With r2SCAN meta-GGA, we obtain for the (010) surface plane of FrZnI3 (space group Cmc21) (14.7 Å film) a CBM depth below vacuum of 2.52 eV.
With r2SCAN meta-GGA, we obtain for an isolated sheet of HfZrV2S8 (space group C2/m) (1 layer) (remark: doubtful: it includes the strain energy of another functional's geometry) a formation energy from the elements of -1.35 eV per atom.
Calculations on the (11-20) surface plane of CsTlO2 (space group R-3m) (5.3 Å film) with revTPSS yield a CBM depth below vacuum of 2.15 eV.
With TASK, we obtain for a Br-on-O substitution (Br_O) (4-fold site) in alpha-Zn3V2O8 (1 in 16) a calculated widest DOS gap near the Fermi level E_F of 2.013 eV and a calculated E_LUMO − E_HOMO of 0.726 eV. In the lab, undoped Zn3V2O8 (Cmce) shows a band gap of 2.96 eV (powder, UV-vis absorption edge with integrating sphere).
With HSE06 hybrid DFT, we obtain for a slab cut parallel to the (110) plane of Au2Al (about 10 Å thick) a work function φ of 4.58 eV.
Calculations on MnAu5Cu (space group P4/mmm) with HSE06 hybrid DFT (remark: doubtful) yield a spin polarization P close to the Fermi level of -4.50 %.
With r2SCAN meta-GGA, we obtain for MnHfSb2 (space group P-3m1) a density of states within about 0.2 eV of the Fermi energy of 0.422 states/eV per atom, an average band velocity magnitude at E_F of 6.122 10⁵ m/s, a spin polarization P close to the Fermi level of 5.91 % and a largest atomic spin magnetic moment of 3.699 μ_B.
Calculations on a neutral C vacancy in YC3O6H3 (space group R3m) (26-atom cell) with PBEsol+SOC yield a total magnetic moment per cell of 2 μ_B, a largest atomic spin magnetic moment of 1.048 μ_B and a largest single-atom μ_orb (magnitude) of 0.002 μ_B.
Calculations on the (100) surface plane of BaZn2Al5 (space group Immm) (10.6 Å film) with HSE06 hybrid DFT yield a work function φ of 3.62 eV.
With PET-OMat-S+D3(BJ) (machine-learned potential), we obtain for Cl substituting for Se (site 2 of 2) in Se2S (space group P21) (1 in 24) a substitution energy of 0.13 eV.
Calculations on SrLaPd2As2 (space group Imm2) with optPBE-vdW yield a density of states within about 0.4 eV of the Fermi energy of 0.418 states/eV per atom.
Calculations on a Te-on-Se substitution (TeSe) in TiNbSe (space group P4/nmm) (1 in 8) with rVV10 yield a density of states within about 0.4 eV of the Fermi energy of 0.700 states/eV per atom.
With optB88-vdW, we obtain for a neutral Cl interstitial (Cl_i) in ScHCl (space group R-3m) (24-atom cell, from the pure elements) (remark: doubtful: it includes the strain energy of another functional's geometry) a defect formation enthalpy ΔH_f of 1.27 eV.
Calculations on N substituting for C in Sc4C2SSe (space group P-6m2) (1 in 8) with r²SCAN+SOC yield a density of states within about 0.4 eV of the Fermi energy of 0.155 states/eV per atom.
Calculations on Zr6InC (space group R-3) with GGA-PBEsol yield a formation energy from the elements of -0.32 eV per atom.
With r²SCAN+D3(BJ), we obtain for the (10-10) surface plane of SrCeN2 (space group R-3m) (10.4 Å film) a surface energy σ of 2.16 J m⁻².